First-principles data

Within r2SCAN+rVV10, cubic CuPbBS3 [#198] is found to have a mean electron effective mass of 0.86 m_e. Experiment gives ZnMgO2 (alloy, P63mc) a band gap of 4.5 eV (film). rhombohedral ZnMgO2 [#166] was studied in hybrid DFT (HSE06), where its theoretical least direct gap equals 4.84 eV.